Simulation summary

formula  space group  system  theory  remark  result  lab value
Ag2S  Cmcm  uniaxially strained by +1.5% along [100]  DFT (PBEsol)  -  cell volume per atom 19 Å³ per atom  unstrained Ag2S (P21/c): volume = 18.90 Å³/atom (diffraction)
LiMnNbO4  Imma  -  DFT (LDA)  not the ground state; doubtful  spin polarization near E_F -1.90 %  -
ordered Mg0.2Hg0.8S  I-4m2  -  PET-OMat-S (machine-learned potential)  -  cell volume per atom 26 Å³ per atom  -
Ta2WCN2  Amm2  +3% uniaxial strain along [010], other dimensions held  DFT (PBE)  -  calculated VBM–CBM gap 0.0 eV  -
SiC2  P-3m1  +1% (0001) biaxial strain, out-of-plane dimension fixed  DFT (PBEsol)  without LO-TO splitting  top zone-centre optical mode 1167 1/cm  -
ferroelectric LiTaO3  R3c  +2.4% isotropic strain within the (11-20) plane  PET-OMAD-S+D3(BJ) (machine-learned potential)  -  cell volume per atom 11 Å³ per atom  unstrained LiTaO3 (R3c): volume = 10.56 Å³/atom (diffraction)
ordered Sn0.5Ge0.25Si0.25O2  Cmm2  -  PBE0@PBE  -  calculated VBM–CBM gap 3.7 eV  -
ordered MoVS3.5Se0.5  Pm  uniaxially strained by -3% along [001]  DFT (LDA)  -  density of states N(E) averaged over approximately E_F ± 0.4 eV 0.405 states/eV per atom; largest local magnetic moment (spin contribution) 0.000 μ_B; spin polarization near E_F -16.10 %  -
GeHfO4  F-43m  -  HSE03  -  calculated direct gap E_g,dir 5.919 eV  -
CaCd2  I4/mmm  -  DFT (LDA)  -  cell volume per atom 23 Å³ per atom  -
Mn5Si3  P6_3/mcm  -  DFT (PBEsol)  -  unit-cell edge length a 6.680 Å; unit-cell edge length c 4.543 Å; D_calc 6.789 g cm⁻³; average nearest-neighbor distance 2.288 Å; distance from silicon to the closest atom in its first coordination shell 2.293 Å; longest Si bond length in the first coordination shell 2.679 Å  a = 6.898, c = 4.802 Å (hexagonal D8_8), density = 5.985 g/cm³ (X-ray)
Co5C8  F-43m  -  DFT (PBEsol)  -  enthalpy of formation 1.2 eV per atom  -
Ho2Mn3Os  Ama2  -  DFT (PBE)  -  unit-cell edge length a 8.745 Å; b lattice parameter 9.151 Å; unit-cell edge length c 5.131 Å  -
4H-SiC  -  -1% isotropic strain within the (11-20) plane  DFT (PBE)  -  cell volume per atom 10 Å³ per atom  unstrained SiC (R3m): volume = 10.35 Å³/atom (diffraction)
Cd3Mg4O7  Imm2  uniaxially strained by +0.5% along [010]  DFT (r2SCAN)  -  unit-cell edge length a 3.345 Å; b lattice parameter 23.70 Å; unit-cell edge length c 4.809 Å; D_calc 4.761 g cm⁻³; average nearest-neighbor distance 2.021 Å; distance from cadmium to the closest atom in its first coordination shell 2.194 Å  -
CaIn  Pm-3m  -  PET-OMat-S (machine-learned potential)  -  cell volume per atom 29 Å³ per atom  -
rutile RuO2  -  -  DFT (PBE)  -  D_calc 6.918 g cm⁻³; average nearest-neighbor distance 1.956 Å; unit-cell edge length a 4.524 Å; unit-cell edge length c 3.122 Å; average nearest-neighbor distance at the 6-coordinate Ru site 1.982 Å  density = 6.97 g/cm³ (rutile), a = 4.51, c = 3.11 Å (tetragonal)
HfSSe  P3m1  -2.4% isotropic strain within the (0001) plane  rev-vdW-DF2  -  calculated direct gap E_g,dir 1.376 eV  -
LiNbO3  C2/m  uniaxially strained by -0.5% along [010]  DFT (PBEsol)  -  orientationally averaged effective hole mass (harmonic average) 1.430 m0; total energy per atom referenced to zero strain 0.138 meV per atom; stress along the uniaxial loading direction (positive for tension) -0.797 GPa  -
LiPbP  P42/mmc  -  DFT (PBEsol)  -  cell volume per atom 25 Å³ per atom  -
Ni2MnGa  Fm-3m  +0.75% uniaxial strain along [111]  DFT (PBE)  -  calculated VBM–CBM gap 0.0 eV  unstrained Ni2MnGa (phase not stated): band gap = 0 eV (metallic, no gap)
Fe  Fm-3m  -  DFT (r2SCAN)  doubtful  density of states N(E) averaged over approximately E_F ± 0.2 eV 1.590 states/eV per atom; average v_F 3.802 10⁵ m/s; polycrystalline shear modulus in the Voigt-Reuss-Hill approximation 187.3 GPa; polycrystalline Young's modulus (Hill) 468.9 GPa; C11 458.0 GPa; C12 243.7 GPa  Fe (bcc, Im-3m): Young's modulus = 200 GPa (average); Fe (α, Im-3m): shear modulus = 81.4 GPa
ordered Cd0.5Zn0.5Te  R3m  -2% isotropic strain within the (0001) plane  DFT (PBE)  without LO-TO splitting  top zone-centre optical mode 166 1/cm  -
BaSrHf2O6  P4/mmm  -  DFT (r2SCAN)  -  unit-cell edge length a 5.867 Å; unit-cell edge length c 4.146 Å; D_calc 7.888 g cm⁻³; average nearest-neighbor distance 2.244 Å  -
ScBi2FeO6  R3  +1.5% isotropic strain within the (0001) plane  LAK  not the ground state  magnetic moment per atom 0.5 μB per atom  -
VRu2NiSi4  Pm  on the lattice of HfRu2NiSi4  WC  -  magnetic moment per atom 0.1 μB per atom  -
HfWTi2Si4  Pm  -1.5% isotropic strain within the (001) plane  DFT (PBEsol)  -  longest Hf bond length in the first coordination shell 2.783 Å; out-of-plane strain normal to (001) 1.543 %  -
Bi2O2Se  I4/mmm  uniaxially strained by -1.5% along [001]  PET-OMAD-S (machine-learned potential)  without LO-TO splitting  top zone-centre optical mode 415 1/cm  -
GeBr4  P-43m  -  LAK  doubtful  electron effective mass 0.50 m0  -
rock-salt TiC  Fm-3m  -  DFT (r2SCAN)  -  N(E_F) 0.132 states/eV per atom  -
InSbPAs  Pmm2  -0.75% isotropic strain within the (010) plane  PET-OMAD-S (machine-learned potential)  -  total energy per atom referenced to zero strain 0.883 meV per atom; avg. in-plane stress (+ = tension) -0.927 GPa  -
ZnSn7O8  I4mm  -  MACE-MPA-0+D3(BJ) (machine-learned potential)  -  B_0 56 GPa  -